Calculated properties

## Li<sub>2</sub>PbIn (Pmmm), ordered, space group P4/mmm, 33% unlike pairs
PET-MAD-S 1.6 (machine-learned potential) results
remark: doubtful: it relaxed to a cell whose proportions differ from the given one's by over 8%
cell volume per atom: 21 Å³ per atom

## ZrPtS<sub>4</sub> (P2/m), -3% equibiaxial strain in (100)
PBE+D3(BJ) results
directional harmonic mean hole mass ⟨1/m<sub>h</sub>*⟩⁻¹: 0.529 m0
energy relative to the unstrained structure: 17.39 meV atom⁻¹
mean biaxial stress (tension positive): -4.704 GPa

## Li<sub>2</sub>CaSiO<sub>4</sub> (lithium calcium silicate) (I-42m), at p = 5 GPa
DFT (PBEsol) results
cell volume per atom: 10 Å³ per atom
measured: Li2CaSiO4 (I-42m) at ambient pressure: volume = 10.33 Å³/atom (diffraction)

## Ba<sub>2</sub>CoSe<sub>2</sub>O<sub>6</sub>Cl<sub>2</sub> (Pnnm), under uniaxial strain of -1.5% in the [010] direction, other dimensions fixed
DFT (PBEsol) results
maximum spin magnetic moment on a single atom: 2.537 μB
energy relative to the unstrained structure: 0.981 meV atom⁻¹
σ<sub>uniaxial</sub> (tensile > 0): -0.970 GPa

## Ti<sub>3</sub>VO<sub>8</sub> (C222), uniaxial [100] strain of -2%
DFT (PBE) results
maximum spin magnetic moment on a single atom: 0.838 μB

## zabuyelite (lithium carbonate) (C2/c), +0.8% equibiaxial strain in (001)
DFT (PBEsol) results
softest optical mode frequency at q = 0 (negative if unstable): 94.02 1/cm
orientationally averaged electronic relative permittivity ε<sub>r</sub>,∞: 2.456
long-wavelength index of refraction (isotropic average): 1.567
measured: unstrained Li2CO3 (monoclinic, C2/c): refractive index = 1.43 (at 589 nm, lower of two listed values)

## RuCoNi<sub>2</sub>Si<sub>8</sub> (P4mm)
DFT (PBE) results
density of states within about 0.4 eV of the Fermi energy: 0.299 states/eV per atom

## wurtzite InP (P63mc)
GW (G0W0 from PBE) results
calculated direct band gap: 1.065 eV
measured: InP (P63mc): band gap = 1.42 eV (nanostructure, 300 K, photoluminescence)

## WTaS2Se2, sheet
DFT (PBEsol) results
vacuum work function: 5.6 eV

## Sn<sub>2</sub>SbS<sub>2</sub>I<sub>3</sub> (Cmcm), +2% equibiaxial strain in (010)
rev-vdW-DF2 results
unit-cell parameter a: 4.365 Å
unit-cell edge length b: 13.84 Å
unit-cell edge length c: 16.35 Å
density: 5.404 g/cm³
average nearest-neighbor distance ⟨d<sub>NN</sub>⟩: 2.915 Å
minimum distance from S to its nearest neighbors: 2.631 Å
measured: Sn2SbS2I3 (Cmcm): a = 4.275 Å (single crystal, single-crystal X-ray diffraction, on the paper's own axes); unstrained Sn2SbS2I3 (orthorhombic, Cmcm): density = 5.44 g/cm³ (calculated from X-ray cell)

## SiO2 (P1), +1% biaxial strain in the (001) plane
non-SCC DFTB (tight binding) results
energy relative to the unstrained structure: 0.895 meV atom⁻¹
mean biaxial stress (tension positive): 0.953 GPa

## Ni<sub>2</sub>SiAs (Pmn2<sub>1</sub>)
MACE-MPA-0 (machine-learned potential) results
softest optical mode frequency at q = 0 (negative if unstable): 103.2 1/cm

## AgAu2In (F-43m)
SevenNet-0 (machine-learned potential) results
remark: without LO-TO splitting
highest Γ-point phonon frequency: 106 1/cm

## ordered Ti<sub>0.5</sub>Zr<sub>0.5</sub>Te<sub>2</sub> (P2/m), at p = 4 GPa
r²SCAN+D3(BJ) results
cell volume per atom: 26 Å³ per atom

## CaHg<sub>2</sub>Sb<sub>2</sub> (I4/mmm), at p = 4 GPa
DFT (PBEsol) results
remark: doubtful
unit-cell parameter a: 4.161 Å
unit-cell edge length c: 14.67 Å
density: 8.955 g/cm³
average nearest-neighbor distance ⟨d<sub>NN</sub>⟩: 2.988 Å
minimum distance from Ca to its nearest neighbors: 3.278 Å
largest Ca–ligand distance in the first coordination shell: 3.278 Å

## MgCdZn4O6 (P2/m), +1.6% biaxial strain in the (001) plane
DFT (PBEsol) results
m<sub>e</sub>*: 0.18 m0

## Nb<sub>2</sub>MnFe (P4/mmm), with the lattice vectors of V<sub>2</sub>MnFe
vdW-DF-C09 results
calculated band-gap energy: 0.0 eV

## ordered Zr<sub>0.5</sub>Hf<sub>0.5</sub>O<sub>2</sub> (P2<sub>1</sub>/c), uniaxial [001] strain of -2.25%
r2SCAN meta-GGA results
cell volume per atom: 13 Å³ per atom

## Si3CO8 (C2), -0.75% biaxial strain in the (001) plane
DFT (PBEsol) results
cell volume per atom: 12 Å³ per atom

## ordered Zr<sub>0.5</sub>Ti<sub>0.5</sub>Se<sub>2</sub>, free-standing 2D crystal, strained +1% along both in-plane axes
PET-OMAD-S (machine-learned potential) results
energy relative to the unstrained structure: 1.547 meV atom⁻¹
mean normal membrane stress (tension positive): 0.647 N/m

## Hf<sub>3</sub>Ta<sub>3</sub>C<sub>4</sub> (P-3m1), at p = 5 GPa
DFT (PBEsol) results
unit-cell parameter a: 3.153 Å
unit-cell edge length c: 15.71 Å
density: 13.83 g/cm³
average nearest-neighbor distance ⟨d<sub>NN</sub>⟩: 2.179 Å
Hf-site bond distance averaged over the first neighbor shell: 2.228 Å

## zinc-blende ZnS (F-43m), +0.75% biaxial strain in the (110) plane
GLLB-SC results
calculated direct band gap: 3.622 eV
measured: unstrained ZnS (cubic, F-43m): band gap = 3.68 eV (298 K)

## Pb2Hg2SeTe3 (Cm)
SevenNet-0 (machine-learned potential) results
cell volume per atom: 36 Å³ per atom

## TaVN<sub>2</sub> (P3m1), at p = 4.5 GPa
PW91 results
calculated band-gap energy: 0.0 eV